First-principles data

Compound; Space group; System; Theory; Volume [Å³/atom]; lab value
Ba2InTaO6; Fm-3m; -; r²SCAN; 14.4; -
Na; #229; external pressure of 8 GPa; revTPSS; 23.3; Na (Im-3m) at ambient pressure: volume 39.49 Å³/atom (293 K, diffraction)
Cu3Au-type ScPt3; -; -; PBEsol; 15.4; volume 15.50 Å³/atom (diffraction)
GaAl2As3; #119; -; PBE; 23.6; -
ZnO; -; biaxially strained by +2.4% in the (0001) plane; PBE+D3(BJ); 12.2; unstrained ZnO (P63mc): volume 11.90 Å³/atom (293 K, diffraction)
Heusler ScNi2Sn; Fm-3m; -; LDA; 14.2; volume 15.10 Å³/atom (diffraction)
MgSnO2; #160; -; MACE-MPA-0 (machine-learned potential); 15.6; -
AgAl3; P63/mmc; -; r²SCAN; 17.9; -
HfTaC2; #187; -; optB88-vdW; 14.0; -
B2PSb; #115; external pressure of 6 GPa; PET-OMat-S (machine-learned potential); 14.1; -
CaF2; #225; -; PBE+D3; 13.8; volume 13.59 Å³/atom (diffraction)
Rh; -; external pressure of 5 GPa; PBEsol; 13.3; Rh (Fm-3m) at ambient pressure: volume 13.75 Å³/atom (diffraction)
In2GaN3; #71; -; MACE-MPA-0 (machine-learned potential); 11.9; -
CsNaS; P4/nmm; -; PET-MAD-S 1.6 (machine-learned potential); 29.9; volume 30.43 Å³/atom (diffraction)
zinc-blende BP; F-43m; +1.2% uniaxial strain along [111]; PBEsol; 11.7; unstrained BP (F-43m): volume 11.68 Å³/atom (diffraction)
α-TiPt; -; -; PBE; 15.7; TiPt (Pm-3m): volume 16.26 Å³/atom (diffraction)
K2HI; P4/mmm; -; PBEsol; 37.0; -
A15 Ti3Hg; #223; -; PBEsol; 16.8; volume 17.44 Å³/atom (diffraction)
hcp Re; P63/mmc; -1.2% biaxial strain in the (0001) plane; PBEsol; 14.3; unstrained Re (P63/mmc): volume 14.71 Å³/atom (diffraction)
WMoN2; Imm2; -; PET-MAD-S 1.6 (machine-learned potential); 10.1; -
Y2PS; P4/mmm; -; PBEsol; 21.2; -
PtCoO2 delafossite; -; -; r²SCAN; 10.3; -
AgAl; #164; -; PBE; 17.0; AgAl (R-3m): volume 17.18 Å³/atom (diffraction)
HfSiC2; #115; biaxially strained by -0.75% in the (001) plane; PBEsol; 12.8; -